Computed values

TlScTe2 [R-3m] | HSE06 | calculated minimum direct band gap 1.08 eV
V3(BO3)2 [Pnnm] | r2SCAN | calculated minimum direct band gap 2.03 eV
Cs2YIO6 [Fm-3m] | r2SCAN+rVV10 | calculated minimum direct band gap 2.63 eV
CsInSnCl6 [#33] | HSEsol | calculated minimum direct band gap 4.13 eV | calculated Eg (with SOC) 4.13 eV | calculated density 3.08 g/cc | energy above the convex hull of competing phases 24 meV/atom
Li2MnCl4 [#65] | r2SCAN+U+rVV10 | calculated minimum direct band gap 4.12 eV
Na3Fe2(PO4)3 [#15] | r2SCAN | calculated minimum direct band gap 2.26 eV
ordered Rb0.5K0.5Te [#187] | HSE06 | calculated minimum direct band gap 1.59 eV
Mn4As2Te [#166] | HSE06 | calculated minimum direct band gap 1.96 eV
LuY(BO3)2 [#148] | PBE | calculated minimum direct band gap 5.23 eV
CsCdAs [#63] | HSE06 | calculated minimum direct band gap 0.81 eV
β-NaFeO2-type LiGaSe2 | HSE06 | calculated minimum direct band gap 3.26 eV [expt.: band gap 3.13 eV (295 K, optical transmittance)]
KFeCr2O8 [#12] | r2SCAN | calculated minimum direct band gap 1.73 eV